Calculated properties

compound	space group	experimental value	theory	result
AsBeLiO$_3$	No. 2	-	hybrid DFT (HSE06)	formation energy -2.05 eV per atom
F$_4$NaW	No. 15	-	DFT (r2SCAN)	largest atom-resolved magnetic moment 0.48 Bohr magnetons; spontaneous magnetization 0.00 T; ferromagnetic stabilization energy relative to the lowest competing magnetic order -101 meV per magnetic atom
BeF$_2$Li$_6$MoO$_6$	No. 225	-	DFT (r2SCAN)	G 48 GPa; modulus of elasticity 130 GPa
ordered Te$_4$I$_{0.5}$Br$_{0.5}$	No. 1	-	r²SCAN+rVV10	mean atomic volume 35.2 Å³ per atom
Ca2Y2S5	Cmcm	-	r²SCAN+rVV10	density ρ 3.27 g/cc; E$_{compound}$ − E$_{competing}$ phases 18 meV/atom; cohesive energy 5.60 eV per atom
Br$_5$K$_2$Mn	No. 123	-	r²SCAN+U	largest atom-resolved magnetic moment 4.11 Bohr magnetons; spontaneous magnetization 0.17 T; absolute value of the spin polarization at E$_F$ 100 %; ferromagnetic stabilization energy relative to the lowest competing magnetic order 9 meV per magnetic atom
Mn$_3$O$_6$Zn	No. 146	-	DFT (r2SCAN)	formation energy -1.98 eV per atom
Ba$_2$I$_2$Pt	No. 166	-	r²SCAN+rVV10	magnetic moment 0.00 μB/atom
stannic sulfide	No. 82	SnS2 (P-3m1): formation enthalpy -0.578 eV/atom (298 K)	DFT (r2SCAN)	formation energy -0.39 eV per atom
AgCl$_4$Cu	No. 2	-	r²SCAN+rVV10	formation energy -0.69 eV per atom
SrGeB2O6	P1	-	DFT (PBE)	formation energy -2.33 eV per atom
Be$_6$CoFeNi$_2$	No. 123	-	DFT (r2SCAN)	G 121 GPa; modulus of elasticity 293 GPa
SrCaSbH	Cmcm	-	hybrid DFT (HSE06)	mean atomic volume 26.1 Å³ per atom
ordered Hf$_{0.5}$Zr$_{0.5}$Cl$_3$	No. 157	-	r²SCAN+rVV10	mean atomic volume 26.1 Å³ per atom
B$_2$NiS$_2$	No. 164	-	DFT (PBE)	formation energy 0.07 eV per atom
CoFeH$_2$O$_4$	No. 14	-	r²SCAN+U	largest atom-resolved magnetic moment 3.95 Bohr magnetons; spontaneous magnetization 0.00 T; ferromagnetic stabilization energy relative to the lowest competing magnetic order -105 meV per magnetic atom
GeO$_6$SiTi	No. 1	-	hybrid DFT (HSE06)	calculated band gap 6.24 eV
AuIn	No. 63	-	DFT (r2SCAN)	B$_0$ 82 GPa
Pd2Si	P-62m	-	DFT (PBE)	B$_0$ 178 GPa
Mn$_6$Si$_5$	No. 72	-	DFT (r2SCAN)	formation energy -0.34 eV per atom
B$_4$CrReW$_2$	No. 25	-	DFT (r2SCAN)	mean atomic volume 9.9 Å³ per atom
Al$_2$BaSe$_4$	No. 97	-	GLLB-SC	calculated GLLB-SC direct–fundamental gap difference 0.12 eV
Na3VO4	I-42m	-	DFT (r2SCAN)	calculated direct band gap 4.51 eV
L12 trititanium aluminide	-	Ti3Al (P63/mmc): volume 16.72 Å³/atom (300 K, diffraction)	DFT (r2SCAN)	mean atomic volume 16.5 Å³ per atom
AsMnPb	No. 129	-	DFT (PBE)	density ρ 8.46 g/cc; E$_{compound}$ − E$_{competing}$ phases 143 meV/atom; cohesive energy 3.29 eV per atom; DOS at E$_F$ 0.51 per eV per atom
Ag$_3$Sb	No. 123	Ag3Sb (phase not stated): band gap 0 eV (metallic, no gap)	DFT (r2SCAN)	calculated band gap 0.00 eV
beryllium difluoride	No. 190	-	r²SCAN+rVV10	magnetic moment 0.00 μB/atom
Co$_3$Mn$_3$Zn	No. 148	-	DFT (r2SCAN)	mean atomic volume 12.0 Å³ per atom
AuF$_8$Sn	No. 8	-	DFT (r2SCAN)	magnetic moment 0.00 μB/atom
RuVF8	P-1	-	r²SCAN+U	density ρ 3.94 g/cc; E$_{compound}$ − E$_{competing}$ phases 4 meV/atom
LaB3O6	P63	-	DFT (r2SCAN)	formation energy -2.85 eV per atom
Ca$_2$N$_2$Ni	No. 139	-	r²SCAN+rVV10	magnetic moment 0.00 μB/atom